DFT results

gold(III) phosphate (C2/c) by r2SCAN meta-GGA (remark: without LO-TO splitting) -> highest optical phonon frequency at Γ 1085 cm^-1
ordered Ta2W0.5Mo0.5 (P4/mmm) by HSE06 hybrid DFT -> average DOS within approximately ±0.2 eV of the Fermi level 0.788 states/eV per atom
In2Al4N5P (P3m1) by DFT (PBEsol) -> average DOS within approximately ±0.4 eV of the Fermi level 0.057 states/eV per atom, modulus of rigidity (Hill average) 57.84 GPa, VRH Young's modulus 153.1 GPa, elastic tensor component C11 220.1 GPa, elastic tensor component C12 98.35 GPa, elastic tensor component C13 99.57 GPa
lanthanum silver silicide (LaAgSi) (I41md), on the lattice of LaZnSi by r2SCAN meta-GGA (remark: without LO-TO splitting) -> highest optical phonon frequency at Γ 329 cm^-1
beryllium mercury zinc selenide (BeHg2Zn2Se5) (I-4m2), +2.4% uniaxial strain along [100] by N12-SX -> calculated band gap 1.3 eV
PbSiS2Se2 (C2) by DFT-LDA (remark: doubtful: it relaxed to a cell whose proportions differ from the given one's by over 8%) -> E_f -0.3 eV/atom
Ba2NiLi intermetallic (R3m) by vdW-DF-C09 (remark: without LO-TO splitting) -> highest optical phonon frequency at Γ 371 cm^-1
KNa2Au3SbP (R3m) by HSE06 hybrid DFT -> frequency of the lowest Γ-point optical mode (negative values denote imaginary frequencies) 35.01 cm^-1
mercury selenide (Pnma), -1.5% biaxial strain in the (100) plane by rVV10 -> frequency of the lowest Γ-point optical mode (negative values denote imaginary frequencies) 17.40 cm^-1
MgK2ZnH4F2 (I4/mmm) by HSE06 hybrid DFT -> calculated band gap 2.1 eV
magnesium zinc telluride (MgZn5Te6) (P3m1) by r2SCAN meta-GGA (remark: doubtful) -> lattice thermal conductivity parallel to c (300 K) 9.597 W/mK
ordered Mg0.4Zn0.6S0.2Se0.8 (R3m), +0.8% biaxial strain in the (10-10) plane by DFT (PBEsol) -> frequency of the lowest Γ-point optical mode (negative values denote imaginary frequencies) 34.16 cm^-1
Ga4NP2Sb (P-4m2) by DFT (PBEsol) -> average DOS within approximately ±0.2 eV of the Fermi level 0.123 states/eV per atom, modulus of rigidity (Hill average) 38.36 GPa, VRH Young's modulus 100.2 GPa, elastic tensor component C11 131.1 GPa, elastic tensor component C12 69.06 GPa, elastic tensor component C13 65.83 GPa
MnP (Cmcm) by rev-vdW-DF2 (remark: doubtful: it includes the strain energy of another functional's geometry) -> E_f -0.3 eV/atom [lab value: MnP (Pnma): formation enthalpy = -23 kcal/mol (298 K)]
ordered Al0.5In0.5O (I4mm) by r2SCAN meta-GGA -> average electron effective mass 0.28 m_0
La3As2O (Immm) by DFT (PBEsol) -> mean atomic volume 24 Å³ per atom
In4N2AsSb (Pmm2) by DFT-LDA (remark: doubtful: it includes the strain energy of another functional's geometry) -> E_f 0.1 eV/atom
MoCo3 intermetallic (P63/mmc), on the lattice of MoRh3 by DFT-LDA -> average DOS within approximately ±0.2 eV of the Fermi level 1.016 states/eV per atom, spin polarisation near the Fermi level -15.33 %, largest local spin magnetic moment μ_spin 0.438 μ_B
spinel MgV2O4 (Fd-3m), +0.8% uniaxial strain along [001] by DFT-LDA (remark: not the ground state) -> net magnetization 0.5 μB/atom
Mg4IrCu intermetallic (I422), at 10 GPa by DFT (PBEsol) -> frequency of the lowest Γ-point optical mode (negative values denote imaginary frequencies) 130.6 cm^-1
TaCo2Al intermetallic (P4/mmm) by DFT (PBEsol) -> frequency of the lowest Γ-point optical mode (negative values denote imaginary frequencies) 144.9 cm^-1
scandium gallium oxide (ScGaO3) (R-3c) by HISS -> frequency of the lowest Γ-point optical mode (negative values denote imaginary frequencies) -253.9 cm^-1
manganese silver fluoride (MnAgF6) (R-3) by DFT (PBEsol) (remark: doubtful) -> frequency of the lowest Γ-point optical mode (negative values denote imaginary frequencies) 65.89 cm^-1
cesium rubidium sodium phosphide (CsRbNaP) (P63mc) by DFT (PBEsol) -> calculated band gap 0.4 eV
ordered Ga0.25Al0.75P0.75As0.25 (R3m) by LAK -> E_f -0.7 eV/atom
lithium ruthenium fluoride (LiRuF6) (P312), +1.2% biaxial strain in the (0001) plane by DFT (PBEsol) -> net magnetization 0.4 μB/atom
ordered Cs0.25K0.75H (I4/mmm), +1.6% biaxial strain in the (001) plane by DFT (PBEsol) -> elastic strain energy 1.185 meV atom⁻¹, average in-plane stress (tensile positive) 0.464 GPa
TiTaMoIr (F-43m) by HSE06 hybrid DFT -> calculated band gap 0.0 eV
Al2GaB2P5 (Cm), +1.5% uniaxial strain along [010] by PET-OMAD-S (machine-learned potential) -> mean atomic volume 16 Å³ per atom
SrAl intermetallic (P63/mmc) by DFT (PBEsol) -> 300 K lattice-scattering resistivity in the basal plane 33.91 micro-ohm cm, phonon-limited resistivity along the c axis at 300 K 53.52 micro-ohm cm, total EPC strength λ 0.230, electron mean free path (EMFP) at 300 K 12.37 nm
titanium cobalt germanide (TiCoGe) (P-62m) by DFT (PBEsol) -> average DOS within approximately ±0.2 eV of the Fermi level 0.814 states/eV per atom, spin polarisation near the Fermi level 6.11 %, largest local spin magnetic moment μ_spin 0.142 μ_B
Cu3Au-type Pd3Sn by PET-OMat-S (machine-learned potential) -> mean atomic volume 16 Å³ per atom [lab value: volume = 15.61 Å³/atom (diffraction)]